Within PBE, Nb1 O8 Tl6 V1 (#38) is found to have an average volume per atom of 21.8 A^3/atom. Ag5 Hg1 O6 Sb1 (#163) ((11-20)-plane biaxial strain: -2.4%) was studied in MACE-MPA-0 (machine-learned potential), where its E_strain equals 6.233 meV per atom and its average in-plane stress (tensile positive) equals -2.643 GPa. Ag5 In4 Sn1 (#8) ((010)-plane biaxial strain: +1%) was studied in r2SCAN, where its unit-cell edge length a equals 19.63 angstrom, its unit-cell edge length b equals 3.058 angstrom, its c-axis lattice parameter equals 7.269 angstrom, its crystal density equals 8.510 g cm⁻³, its mean nearest-neighbour (NN) spacing equals 2.918 angstrom and its shortest bond length from In to its first coordination sphere equals 2.895 angstrom. NaHSO4 (sodium hydrogen sulfate) (#14) (+2.4% shear deformation between [100] and [010]) was studied in SCAN, where its me* equals 0.54 m₀. Within PBEsol, a two-dimensional crystal of HfSe2 (hafnium diselenide) (+0.5% in-plane biaxial strain) is found to have a theoretical Eg (direct) of 1.165 eV. Within r2SCAN+D4, NaI (sodium iodide) (#194) is found to have an average volume per atom of 40.4 A^3/atom. Experimentally, NaI (Fm-3m) has a volume of 33.90 Å³/atom (diffraction). Within LDA, Ge1 Si5 (#156) is found to have an average volume per atom of 19.9 A^3/atom. Within r2SCAN, CoFe2 (Fmmm) (-1% biaxial strain in the (001) plane) is found to have a theoretical bandgap of 0.00 eV.